Simulation summary

NbFeNi (Imma) by r²SCAN => bulk modulus 190 GPa
Ba2MgGa3Al4 intermetallic (P-4m2, no. 115) by r²SCAN => bulk modulus 51 GPa
Y2HfPt9 (P4/mmm) by r²SCAN => bulk modulus 203 GPa
Ba6AgAu intermetallic (R-3, no. 148) by r²SCAN => bulk modulus 12 GPa
Sr5Al6 intermetallic (P-6m2, no. 187) by r²SCAN => bulk modulus 36 GPa
C10H9NO5S (P-1, no. 2) by r2SCAN+rVV10 => bulk modulus 12 GPa
Sr2Pd3In (R-3m) by r²SCAN => bulk modulus 76 GPa
gordonite (MgAl2(PO4)2(OH)2·8H2O) by r²SCAN => bulk modulus 63 GPa
Sr4SbPO (I4mm, no. 107) by r2SCAN+rVV10 => bulk modulus 48 GPa
Sr2Mg2Ag intermetallic (C2/c, no. 15) by r²SCAN => bulk modulus 26 GPa
Y2PtCu4Ga3 (P-4m2) by r²SCAN => bulk modulus 113 GPa
SrMgCuGa2 intermetallic (Imm2, no. 44) by r²SCAN => bulk modulus 56 GPa
calcium cobalt rhodium oxide (Ca6Co3RhO12) (P-1, no. 2) by r2SCAN+U => bulk modulus 133 GPa
copper niobium selenide (CuNb2Se4) (P3m1, no. 156) by r2SCAN+rVV10 => bulk modulus 61 GPa
AgNi2TeO6 (P1, no. 1) by r2SCAN+U => bulk modulus 154 GPa
SrCdGeS4 (Ama2, no. 40) by r2SCAN+rVV10 => bulk modulus 42 GPa
Mg5Ag4Al (P4/mmm) by r²SCAN => bulk modulus 67 GPa
tin iridium sulfide (SnIrS3) (P21/m, no. 11) by r2SCAN+rVV10 => bulk modulus 50 GPa
C10H17Br2N3 (P21) by r2SCAN+rVV10 => bulk modulus 13 GPa
CuInCr4Te8 (F-43m) by r2SCAN+rVV10 => bulk modulus 59 GPa
Sc4Pd2AgGa intermetallic (R-3m, no. 166) by r²SCAN => bulk modulus 104 GPa
La2NiB10 (Pbam) by r²SCAN => bulk modulus 187 GPa
L12 Pt3Sn by r²SCAN => bulk modulus 222 GPa
delafossite AgAlO2 (R-3m, no. 166) by r²SCAN => bulk modulus 174 GPa
Cu3NbSe3S (R3m) by r²SCAN => bulk modulus 40 GPa
hafnium zirconium aluminum antimonide (Hf3Zr3AlSb2) (P-62m, no. 189) by r²SCAN => bulk modulus 117 GPa
chromium nitride (CrN2) (P63/mmc, no. 194) by r²SCAN => bulk modulus 345 GPa [expt.: bulk modulus = 286 GPa (in situ high-pressure X-ray diffraction)]
TaFeCoNi intermetallic (Pmmm, no. 47) by r²SCAN => bulk modulus 226 GPa
bismuth magnesium oxide (Bi4MgO8) (P1, no. 1) by r²SCAN => bulk modulus 69 GPa
BaSrZnWO6 (F-43m, no. 216) by r²SCAN => bulk modulus 148 GPa
titanium tantalum sulfide (Ti2TaS6) (C2/m, no. 12) by r2SCAN+rVV10 => bulk modulus 43 GPa
strontium palladium antimonide (SrPdSb) (P63/mmc, no. 194) by r2SCAN+rVV10 => bulk modulus 62 GPa